First-principles data

Ga1 S1 Sb3 Te5 (space group R3m), at 1 GPa / HSE06 / calculated band gap: 0.00 eV
AuPSe2 (space group Pm) / vdW-DF-cx / near-Fermi-level density of states (DOS, window half-width ≈ 0.4 eV): 0.159 states/eV per atom
Bi1 La1 Mg2 O6 (space group R3̄) / SevenNet-l3i5 (machine-learned potential) / average volume per atom: 14.2 Å^3/atom
Sc6SiGe2Se3 (space group C2/m) / PBEsol / bulk modulus K: 82 GPa
Pt1 Ta5 (space group C2/m), +1.5% (100) biaxial strain / HSE06 / near-Fermi-level density of states (DOS, window half-width ≈ 0.2 eV): 0.519 states/eV per atom / strain energy per atom: 7.211 meV atom⁻¹ / mean in-plane stress (negative in compression): 4.290 GPa
Li1 Mg1 O4 V1 (space group Cmcm) / PET-OMAD-S+D3(BJ) (machine-learned potential) / average volume per atom: 10.4 Å^3/atom; vs observed: volume 10.80 Å³/atom (293 K, diffraction)
Nb10ReNi (space group I4/mmm) / MACE-MPA-0 (machine-learned potential) / single-crystal elastic constant C44: 23.69 GPa / ν (Hill average): 0.411 / aggregate compressional wave velocity V_P: 5.195 km s⁻¹ / aggregate shear-wave velocity V_S: 2.014 km s⁻¹ / elastic-constant Debye temperature T_D: 262.8 K
Mo1 Rh2 (space group Cmcm) / optB88-vdW / average volume per atom: 14.5 Å^3/atom
MgZn4S3Te2 (space group Imm2), +1% uniaxial strain along [100] / r2SCAN / lowest Γ-point phonon frequency excluding acoustic modes (imaginary reported as negative): 42.55 cm^-1 / ε_∞ (isotropic average): 5.987 / long-wavelength refractive index n_∞ averaged over polarisation directions: 2.447
In6GaSb2As5 (space group R3m) / r2SCAN (remark: without LO-TO splitting) / highest optical phonon frequency at Γ: 247 cm^-1
ordered In₀.₅Ga₀.₅As (space group Pmn2₁) / rev-vdW-DF2 / calculated band gap: 0.00 eV; vs observed: In0.5Ga0.5As (alloy, F-43m): band gap 0.72 eV (polycrystal, 300 K, direct, n = 5e16 to 2.5e18 cm-3, photoconductivity)
β-Y2Si2O7 (space group C2/m) / PBEsol / bulk modulus K: 145 GPa; vs observed: Y2Si2O7 (γ, P21/c): bulk modulus 112 GPa (ceramic)
C2 Ca1 La4 Sn2 Sr1 (space group I4/mmm) / rev-vdW-DF2 / calculated band gap: 0.00 eV
F5 Li2 O1 W1 (space group Cm) / r2SCAN / crystal density: 5.403 g/cm3 / mean nearest-neighbour (NN) spacing: 1.918 angstrom / a: 4.904 angstrom / lattice parameter b: 8.541 angstrom / c-axis length: 4.531 angstrom / lattice parameter β (conventional cell): 90.59 °
InGaPAs (space group P3m1) / WC (remark: without LO-TO splitting) / highest optical phonon frequency at Γ: 344 cm^-1
Ge2 S2 Se4 Te1 (space group C2), ε_[010] = -2%, uniaxial / r2SCAN+rVV10 (remark: without LO-TO splitting) / highest optical phonon frequency at Γ: 324 cm^-1